Computed values

[WC] LiIn in Fd-3m (remark: without LO-TO splitting): highest zone-center phonon = 290 cm-1
[DFT (LDA)] Ga2AlAs2Sb in No. 8, +1.5% shear strain between [001] and [010]: theoretical smallest direct gap = 0.222 eV
[PET-OMat-S (machine-learned potential)] cubic PbMoO3 (remark: without LO-TO splitting): highest zone-center phonon = 525 cm-1
[DFT-PBE] VMnGa5 in No. 65: magnetic moment = 0.38 μB/atom
[PET-MAD-S 1.6 (machine-learned potential)] Mg2HgSeTe2 in I-4m2, +2.4% biaxial strain in the (001) plane: energy relative to the unstrained cell = 3.950 meV/atom, mean in-plane stress, positive in tension = 0.858 GPa
[DFT-r2SCAN] AuGaTe2 in P-6m2 (remark: doubtful: it includes the strain energy of another functional's geometry): formation energy = 0.05 eV/atom
[DFT-PBEsol] ZnTiCo6C2 in No. 123: elastic constant C44 = 93.29 GPa
[optB88-vdW] InGe2TaTe8 in Cm, +1.5% uniaxial strain along [010]: density of states within about 0.4 eV of the Fermi level = 0.328 states/eV per atom
[DFT-PBEsol] hcp Tc in No. 194: lattice constant a = 2.722 Å, lattice constant c = 4.354 Å, density = 11.64 g/cm³, mean distance to the nearest neighbour = 2.685 Å [experiment: a = 2.729, c = 4.379 Å (hcp), density 11.5 g/cm³ (hexagonal, 293.15 K)]
[DFT-r2SCAN] CdGa2S4 in Fd-3m, +2.4% uniaxial strain along [001]: theoretical band gap = 1.86 eV [experiment: unstrained CdGa2S4 (I-4): band gap 3.44 eV]
[DFT-PBE] Ag3In3N2Bi2 in P4mm: theoretical band gap = 0.00 eV
[PET-OMAD-S (machine-learned potential)] ZnSiN2 in No. 160, -0.75% uniaxial strain along [11-20] (remark: without LO-TO splitting): highest zone-center phonon = 1002 cm-1
[DFT-PBEsol] Cd5S2Se2Te in I-4m2, -4.5% uniaxial strain along [001], other dimensions held: electron effective mass = 0.07 m_e
[DFT-PBEsol] B4 MgO, at 3 GPa: hole mass (harmonic mean over directions) = 0.844 m_e
[DFT (LDA)] GaScO3 in No. 161 (remark: doubtful): hole mass (harmonic mean over directions) = 1.958 m_e
[DFT-PBE] Y2GeSiO7 in No. 8, +0.5% biaxial strain in the (010) plane: electron effective mass = 0.48 m_e